1. scandium antimonide Sc$_{3}$Sb [Pm-3m, #221]: r2SCAN maximum on-site magnetic moment 0.76 Bohr magnetons, net magnetization 0.41 T, absolute spin polarisation at the Fermi level 31 %, magnetic energy difference ΔE = E$_{other}$ − E$_{FM}$ (lowest-energy other order) 45 meV per magnetic atom
2. lithium niobium telluride LiNbTe$_{2}$ [P-3m1, #164]: r2SCAN maximum on-site magnetic moment 1.16 Bohr magnetons, net magnetization 0.00 T, absolute spin polarisation at the Fermi level 0.0 %, magnetic energy difference ΔE = E$_{other}$ − E$_{FM}$ (lowest-energy other order) -86 meV per magnetic atom
3. A-site-ordered perovskite calcium copper titanate: r2SCAN+U maximum on-site magnetic moment 0.65 Bohr magnetons, net magnetization 0.00 T, magnetic energy difference ΔE = E$_{other}$ − E$_{FM}$ (lowest-energy other order) -5 meV per magnetic atom [lab value: ordered moment = 1 μB (perovskite-like, powder, for Cu, neutron diffraction)]
4. intermetallic Mg$_{2}$Ru$_{2}$Al [I4/mmm, #139]: r2SCAN (remark: the magnetic order is undecided) maximum on-site magnetic moment 0.65 Bohr magnetons, net magnetization 0.00 T, absolute spin polarisation at the Fermi level 0.0 %, magnetic energy difference ΔE = E$_{other}$ − E$_{FM}$ (lowest-energy other order) -2 meV per magnetic atom
5. strontium rhodium antimonide SrRh$_{2}$Sb$_{2}$ [I4/mmm, #139]: r2SCAN+rVV10 (remark: the magnetic order is undecided) maximum on-site magnetic moment 0.39 Bohr magnetons, net magnetization 0.10 T, absolute spin polarisation at the Fermi level 1 %, magnetic energy difference ΔE = E$_{other}$ − E$_{FM}$ (lowest-energy other order) 1.1 meV per magnetic atom
6. intermetallic Ca$_{2}$RuRh$_{3}$ [R-3m, #166]: r2SCAN+rVV10 maximum on-site magnetic moment 1.16 Bohr magnetons, net magnetization 0.19 T, absolute spin polarisation at the Fermi level 11 %, magnetic energy difference ΔE = E$_{other}$ − E$_{FM}$ (lowest-energy other order) 41 meV per magnetic atom
7. CoAs$_{2}$O$_{6}$ [P-31m, #162]: r2SCAN maximum on-site magnetic moment 2.63 Bohr magnetons, net magnetization 0.00 T, magnetic energy difference ΔE = E$_{other}$ − E$_{FM}$ (lowest-energy other order) -12 meV per magnetic atom [lab value: ordered moment = 2.66 μB (for Co, low-temperature neutron powder diffraction)]
8. aluminum titanium sulfide AlTi$_{3}$S$_{6}$ [C2/m, #12]: r2SCAN maximum on-site magnetic moment 0.70 Bohr magnetons, net magnetization 0.00 T, absolute spin polarisation at the Fermi level 0.0 %, magnetic energy difference ΔE = E$_{other}$ − E$_{FM}$ (lowest-energy other order) -15 meV per magnetic atom
9. thorium monoantimonide (ThSb) [Pm-3m, #221]: r2SCAN maximum on-site magnetic moment 0.36 Bohr magnetons, net magnetization 0.14 T, absolute spin polarisation at the Fermi level 1 %, magnetic energy difference ΔE = E$_{other}$ − E$_{FM}$ (lowest-energy other order) 25.9 meV per magnetic atom
10. KMnCl3 [Pm-3m]: r2SCAN+U+rVV10 maximum on-site magnetic moment 4.43 Bohr magnetons, net magnetization 0.00 T, magnetic energy difference ΔE = E$_{other}$ − E$_{FM}$ (lowest-energy other order) -49 meV per magnetic atom [lab value: KMnCl3 (β, Pnma): ordered moment = 3.78 μB (for Mn, spiral magnetic structure)]
11. intermetallic V$_{3}$IrBe$_{4}$ [Im-3m, #229]: r2SCAN maximum on-site magnetic moment 1.43 Bohr magnetons, net magnetization 0.10 T, absolute spin polarisation at the Fermi level 8 %, magnetic energy difference ΔE = E$_{other}$ − E$_{FM}$ (lowest-energy other order) -39.7 meV per magnetic atom
12. nickel iron titanium oxide NiFe$_{2}$TiO$_{6}$ [R3, #146]: r2SCAN+U maximum on-site magnetic moment 3.95 Bohr magnetons, net magnetization 0.23 T, magnetic energy difference ΔE = E$_{other}$ − E$_{FM}$ (lowest-energy other order) -124 meV per magnetic atom
13. Sc3CdC [Pm-3m]: r2SCAN maximum on-site magnetic moment 0.11 Bohr magnetons, net magnetization 0.10 T, absolute spin polarisation at the Fermi level 50 %, magnetic energy difference ΔE = E$_{other}$ − E$_{FM}$ (lowest-energy other order) 10 meV per magnetic atom
14. TlSr3N [Pm-3m]: r2SCAN maximum on-site magnetic moment 0.50 Bohr magnetons, net magnetization 0.00 T, absolute spin polarisation at the Fermi level 0.0 %, magnetic energy difference ΔE = E$_{other}$ − E$_{FM}$ (lowest-energy other order) -22 meV per magnetic atom
15. manganese nickel arsenide MnNiAs$_{2}$ [P-3m1, #164]: r2SCAN maximum on-site magnetic moment 3.52 Bohr magnetons, net magnetization 0.00 T, absolute spin polarisation at the Fermi level 0.0 %, magnetic energy difference ΔE = E$_{other}$ − E$_{FM}$ (lowest-energy other order) -75 meV per magnetic atom
16. zirconium rhenium antimonide Zr$_{6}$ReSb$_{2}$ [P-62m, #189]: r2SCAN (remark: the magnetic order is undecided) maximum on-site magnetic moment 0.10 Bohr magnetons, net magnetization 0.04 T, absolute spin polarisation at the Fermi level 26 %, magnetic energy difference ΔE = E$_{other}$ − E$_{FM}$ (lowest-energy other order) 3 meV per magnetic atom